DFT-PBEsol gives trigonal LiNbO$_{3}$ (P = 6 GPa) a change in volume of -4.590 %.
DFT-PBEsol gives wurtzite InP in P6$_{3}$mc a hole mass (harmonic mean over directions) of 0.145 m_e. Experiment gives InP (P63mc) a hole mass of 0.25 m_e (nanostructure, in the basal plane, magneto-photoluminescence up to 29 T).
MACE-MPA-0 (machine-learned potential) gives BiGaAsSb in R3m a bulk modulus of 39 GPa.
rVV10 predicts that C3 Si1 Sn4 in Pmm2 has a density of states within about 0.2 eV of the Fermi level of 0.375 states/eV per atom.
CHGNet 0.3.0 (machine-learned potential) gives As1 In4 N3 in P-43m (uniaxially strained by +1.5% along [001], zero transverse strain) an energy relative to the unstrained cell of 0.925 meV/atom and a uniaxial stress, positive in tension of 1.007 GPa.
HSE06@PBE predicts that rhombohedral Bi$_{2}$Se$_{3}$ in R-3m has a calculated smallest direct gap of 0.518 eV. When it is measured, the band gap is 0.2 eV (trigonal layered, optical measurement).
DFT-PBEsol predicts that B2NP in Cm (+0.75% biaxial strain in the (001) plane) has a hole mass (harmonic mean over directions) of 0.399 m_e, an energy relative to the unstrained cell of 1.454 meV/atom and a mean in-plane stress, positive in tension of 3.811 GPa.
PET-OMat-S (machine-learned potential) gives InAlN2 in R-3m a formation energy of -0.37 eV per atom.